Computed values

r2SCAN meta-GGA predicts that WP2 [C2/m] (-1.5% uniaxial strain along [100]) (remark: without LO-TO splitting) has a top optical phonon of 500 cm-1. Measurements on unstrained WP2 (C2/m) find a highest zone-centre phonon of 508 cm⁻¹ (single crystal, Raman scattering).
DFT (PBEsol) predicts that Ni2CuIn3 [P-3m1] has a lowest optical phonon at the zone centre (negative if imaginary) of 73.04 cm⁻¹.
PET-MAD-S 1.6 (machine-learned potential) predicts that Sr₂Tl₃GaP₄ [Cm, monoclinic] has a bulk modulus of 51 GPa.
DFT (PBEsol) predicts that Te [P3₁21, trigonal] (+3% shear, axes [0001] and [11̄00]) (remark: doubtful: it relaxed to a cell whose proportions differ from the given one's by over 8%) has an energy relative to the unstrained cell of 4.311 meV/atom and a shear stress of 1.467 GPa.